With DFT (r2SCAN), we obtain for Ta$_{3}$Ru in P4/mmm (+0.75% (001) biaxial strain) a strain normal to the (001) plane of -0.702 %.
With DFT-PBEsol, we obtain for zircon gadolinium vanadate (+0.5% strain applied along the [110] axis) a lattice constant a of 7.194 Å, a lattice constant c of 6.298 Å, a density of 5.547 g/cm³, a mean distance to the nearest neighbour of 1.814 Å, a shortest distance from O to its first shell of neighbours of 1.711 Å and a longest distance from O to its first shell of neighbours of 1.711 Å. Measurements on unstrained GdVO4 (I41/amd) find a density of 5.47 g/cm³ (single crystal). Measurements on unstrained GdVO4 (zircon type, I41/amd) find a = 7.211, c = 6.35 Å (X-ray diffraction).
With hybrid DFT (HSE06), we obtain for ordered Rb$_{0.4}$Na$_{0.6}$Br in C2/m (+1% strain applied along the [001] axis) a calculated band gap of 5.19 eV.
Calculations on Sr$_{2}$Al$_{2}$O$_{5}$ in Immm with DFT (r2SCAN) yield a formation energy of -2.95 eV per atom.
Calculations on ordered Sn$_{0.75}$Ge$_{0.25}$O$_{2}$ in Pmmm with DFT (LDA) yield a hole mass (harmonic mean over directions) of 1.621 m_e.
Calculations on C$_{8}$H$_{7}$AsO$_{2}$ in P2$_{1}$ with rVV10 yield a bulk modulus of 11 GPa.
Calculations on MnNbS4 in P2/m with SevenNet-0 (machine-learned potential) (remark: doubtful: it includes the strain energy of another functional's geometry) yield a formation energy of -0.69 eV per atom.
Calculations on Ti$_{8}$NiCu$_{3}$ in P4/mmm with r2SCAN+rVV10 yield a formation energy of -0.17 eV per atom.
Calculations on FeSnAl in I4mm with DFT (LDA) yield a density of states within about 0.2 eV of the Fermi level of 0.376 states/eV per atom, a mean Fermi velocity of 3.594 10⁵ m/s, a spin polarisation near the Fermi level of 2.65 %, a largest spin moment on one atom of 1.039 μB, a magnetocrystalline anisotropy (positive for an easy axis) of 0.020 meV/atom and a magnetocrystalline anisotropy per volume (positive for an easy axis) of 0.217 MJ/m³.
Calculations on eta-AuSn$_{4}$ in Ccce (starting from the Ccca structure) with DFT-PBEsol yield a formation energy of -0.13 eV per atom. Experimentally, AuSn4 (η, Aea2) has a formation enthalpy of -38.7 kJ/mol (273 K).
With HSE06+D3, we obtain for C$_{6}$H$_{12}$N$_{2}$PdS$_{4}$ in P$\bar{1}$ (pressurized to 3 GPa) a volume of 9.7 Å³ per atom.
Calculations on ordered In$_{0.75}$Al$_{0.25}$As$_{0.5}$Sb$_{0.5}$ in P3m1 with MGGAC yield a mean electron effective mass of 0.10 electron masses.
With DFT-PBEsol, we obtain for CaPt$_{2}$Al in P4/mmm a density of states within about 0.2 eV of the Fermi level of 0.399 states/eV per atom, a shear modulus (Hill average) of 50.22 GPa, a Young's modulus (Hill average) of 133.0 GPa, an elastic constant C11 of 158.4 GPa, an elastic constant C12 of 93.91 GPa and an elastic constant C13 of 108.0 GPa.
Calculations on HfSnMnN in Cmcm with MS-B86bl yield a density of states within about 0.2 eV of the Fermi level of 0.781 states/eV per atom.
Calculations on ordered Y$_{2}$Sn$_{0.5}$Ge$_{0.5}$Se in P2/m with PET-OMAD-S (machine-learned potential) (remark: without LO-TO splitting) yield a highest zone-center phonon frequency of 201 cm⁻¹.
With LAK, we obtain for BaSr$_{2}$Hg$_{4}$ in Immm (-4.5% (001) biaxial strain) a density of states within about 0.2 eV of the Fermi level of 0.680 states/eV per atom.
With DFT (r2SCAN), we obtain for ordered Sc$_{4}$Al$_{0.5}$In$_{0.5}$BiN$_{2}$ in Imm2 a lattice constant a of 3.321 Å, a lattice constant b of 28.84 Å, a lattice constant c of 5.744 Å, a density of 5.888 g/cm³, a mean distance to the nearest neighbour of 2.450 Å and a shortest distance from In to its first shell of neighbours of 3.087 Å.
With HSE06+BSE, we obtain for Mg$_{2}$SnS$_{4}$ in I$\bar{4}$2m a binding energy of the lowest direct exciton of 0.600 eV, an energy of the lowest bright exciton of 3.079 eV and a refractive index at 589 nm with excitons of 2.334.
With rVV10, we obtain for C$_{18}$H$_{10}$F$_{6}$ in P$\bar{1}$ a calculated band gap of 1.27 eV.
With vdW-DF-cx, we obtain for B2 IrAl a density of states within about 0.2 eV of the Fermi level of 0.334 states/eV per atom and a mean Fermi velocity of 4.012 10⁵ m/s.
Calculations on IrCoPbO$_{6}$ in P$\bar{3}$1c with MACE-MPA-0 (machine-learned potential) yield a bulk modulus of 78 GPa.
With vdW-DF2, we obtain for In$_{2}$GeTe in I$\bar{4}$2d (remark: doubtful: it includes the strain energy of another functional's geometry) a formation energy of -0.11 eV per atom.
With PET-OMAD-S (machine-learned potential), we obtain for ordered Cd$_{0.6}$Mg$_{0.4}$Se in Imm2 a formation energy of -0.82 eV per atom.
With PBEsol+DMFT, we obtain for A15 V$_{3}$Sn a largest lasting moment of a d shell in the paramagnet of 0.413 μB, a largest instantaneous moment of a d shell of 1.963 μB and a mass enhancement of the quasiparticles of 1.435.
Calculations on AgPSe in Pnma (+1.6% (001) biaxial strain) with MVS yield a density of states within about 0.4 eV of the Fermi level of 0.120 states/eV per atom.
Calculations on Ba$_{3}$SrTaNbO$_{9}$ in P3m1 (+3% (0001) biaxial strain) with DFT-PBEsol yield a calculated band gap of 2.91 eV.
Calculations on ordered Cd$_{2}$Sn$_{0.5}$Si$_{0.5}$O$_{4}$ in P2/m (pressurized to 6 GPa) with HSE06@PBE yield a calculated smallest direct gap of 2.450 eV.
With DFT-PBEsol, we obtain for Ni$_{4}$BPb in P4/mmm (remark: without LO-TO splitting) a highest zone-center phonon frequency of 519 cm⁻¹.
Calculations on KAgO$_{2}$ in Pmmm with DFT (r2SCAN) yield a calculated smallest direct gap of 1.396 eV.
With MACE-MPA-0 (machine-learned potential), we obtain for Cs$_{2}$KCrF$_{6}$ in Fm$\bar{3}$m a volume of 19.9 Å³ per atom. Experimentally, it has a volume of 18.25 Å³/atom (diffraction).
Calculations on Cr$_{4}$BC in I422 (+0.8% (001) biaxial strain) with DFT (r2SCAN) yield a calculated band gap of 0.00 eV.
With DFT (r2SCAN), we obtain for Zr$_{2}$InN in P6$_{3}$/mmc (-1.6% (0001) biaxial strain) a strain normal to the (0001) plane of 1.296 %.